Simulation summary

Within LAK, CuAl₃N₂S₂ (P4̄m2, no. 115) is found to have a volume of 14.2 Å^3/atom.
Within LDA (VWN), PdNi₂Al (P4/mmm, no. 123) (at 5 gigapascals) is found to have a total magnetic moment per atom of 0.11 Bohr magnetons per atom.
YNbS₄ (I4₁/a, no. 88) was studied in AM05, where its calculated band-gap energy equals 0.86 eV.
FePt₂Ni (P4/mmm, no. 123) was studied in hybrid DFT (HSE06), where its lowest Γ-point phonon frequency excluding acoustic modes (imaginary reported as negative) equals 103.8 cm^-1.
Within rVV10, Si2Se3 (R-3m) is found to have a calculated band-gap energy of 0.00 eV.
Within SevenNet-l3i5 (machine-learned potential), LaNi2Sn (R-3m) is found to have a bulk modulus B_0 of 87 GPa.
Within DFT (r2SCAN), MgHgSe2 (P-4m2) (+3.6% biaxial strain in the (001) plane, other dimensions held) is found to have an energy difference ΔE with respect to the unstrained lattice of 22.31 meV atom⁻¹ and an average in-plane stress (tensile positive) of 3.336 GPa.
Within hybrid DFT (HSE06), Ca2Cd3Se4Te (Cm) (+1.5% uniaxial strain along [100]) is found to have a calculated smallest valence-to-conduction band gap at the same k-point of 1.980 eV, an energy difference ΔE with respect to the unstrained lattice of 1.275 meV atom⁻¹ and a stress along the uniaxial loading direction (positive for tension) of 1.052 GPa.
Within PET-OMat-S (machine-learned potential), L10 IrMn (sheared by +3.6% between the [110] and [001] axes) is found to have a highest Gamma-point phonon wavenumber of the calculated cell of 256.0 cm^-1, an energy difference ΔE with respect to the unstrained lattice of 9.309 meV atom⁻¹ and a τ_shear of 6.226 GPa.
SrCd₃O₄ (Pm3̄m, no. 221) (fixed Cd₃HgO₄ cell) was studied in DFT (r2SCAN), where its average distance from each atom to its closest neighbor equals 2.374 angstrom and its average of the 6 shortest interatomic distances from the Sr site equals 2.374 angstrom.
Within PET-OMat-S (machine-learned potential), Ta₄ZnPd₅ (Cmmm, no. 65) is found to have a lowest Γ-point phonon frequency excluding acoustic modes (imaginary reported as negative) of 68.02 cm^-1.
CaCdAsH (P6₃mc, no. 186) (uniaxial strain ε = +1.5% along [112̄0]) was studied in r2SCAN+D3(BJ), where its energy difference ΔE with respect to the unstrained lattice equals 1.199 meV atom⁻¹ and its stress along the uniaxial loading direction (positive for tension) equals 1.292 GPa.
Within rSCAN, PdCuAl2 (Fm-3m) is found to have a volume of 13.6 Å^3/atom.
ZnHfF6 (R-3) was studied in RPA@r2SCAN, where its formation energy from the elements equals -3.42 eV atom⁻¹.
Within PET-OMat-S (machine-learned potential), Sc₆RuP₂ (P6̄2m, no. 189) is found to have a lowest Γ-point phonon frequency excluding acoustic modes (imaginary reported as negative) of 57.74 cm^-1.
Within DFT (r2SCAN), SrSiTeO₆ (P6̄c2, no. 188) is found to have a CBM effective mass of 0.55 m0.
Within GFN1-xTB (tight binding), TiO₂(B) (uniaxial strain ε = +1% along [001]) is found to have a volume of 10.6 Å^3/atom. In the lab, unstrained TiO2 (P42/mnm) shows a volume of 10.39 Å³/atom (diffraction).
Within MACE-MPA-0 (machine-learned potential), Nb4GaSi (I422) (remark: without LO-TO splitting) is found to have a highest Γ-point phonon frequency of 309 cm^-1.
MgTi2Sn (P4/mmm) (on the lattice of MgSc2Sn) was studied in vdW-DF-C09 (remark: doubtful), where its average DOS within approximately ±0.2 eV of the Fermi level equals 1.340 states/eV per atom, its average band velocity magnitude at E_F equals 2.305 10⁵ m/s and its maximum site-projected spin moment equals 0.000 μ_B.
Ti₃S₂Se₃Te (P3m1, no. 156) (sheared by +5.4% between the [112̄0] and [11̄00] axes) was studied in r2SCAN+rVV10, where its average distance from each atom to its closest neighbor equals 2.493 angstrom, its minimum first-shell distance around Ti equals 2.406 angstrom and its maximum first-shell Ti–neighbour separation r_max equals 2.799 angstrom.
In4P3As (P3m1) was studied in hybrid DFT (HSE06) (remark: without LO-TO splitting), where its highest Γ-point phonon frequency equals 337 cm^-1.
Cd2Mg2S3Se (Amm2) was studied in DFT (r2SCAN), where its ρ equals 3.750 g/cm^3, its average distance from each atom to its closest neighbor equals 2.495 angstrom, its lattice parameter a equals 4.130 angstrom, its b-axis length equals 8.286 angstrom, its unit-cell edge length c equals 11.61 angstrom and its average of the 4 shortest interatomic distances from the Mg site equals 2.485 angstrom.
Within r2SCAN+D3(BJ), CaPdF6 (Fm-3m) (+3% biaxial strain in the (111) plane) is found to have a static k value of 4.5.
Within AM05, AlN (F-43m) (+3.6% shear strain between [001] and [110]) is found to have an energy difference ΔE with respect to the unstrained lattice of 7.644 meV atom⁻¹ and a τ_shear of 6.489 GPa.
Within DFT (PBEsol), NaTlFe₂Se₄ (C2, no. 5) (fixed NaTlFe₂S₄ cell) is found to have a maximum site-projected spin moment of 2.235 μ_B.
La4SiGeS2 (I-4m2) was studied in PET-OMat-S (machine-learned potential), where its formation energy from the elements equals -1.49 eV atom⁻¹.
Within HSE06+D3(BJ), ZnCu3O4 (Pm-3m) is found to have a formation energy from the elements of -0.47 eV atom⁻¹.
Within WC, MgZn₂SSe₂ (P3m1, no. 156) is found to have a volume of 18.2 Å^3/atom.
Within LDA+U, BaHfP₂O₈ (P3̄m1, no. 164) is found to have a CBM effective mass of 0.69 m0.
Within DFT (LDA), Na₂SnZrTe₄ (P2/m, no. 10) is found to have a formation energy from the elements of -0.79 eV atom⁻¹.
Within SevenNet-0 (machine-learned potential), Sc₄PS₄ (I4/m, no. 87) (remark: without LO-TO splitting) is found to have a highest Γ-point phonon frequency of 387 cm^-1.
Cs2PdS2 (Immm) was studied in DFT (r2SCAN) (remark: without LO-TO splitting), where its highest Γ-point phonon frequency equals 310 cm^-1.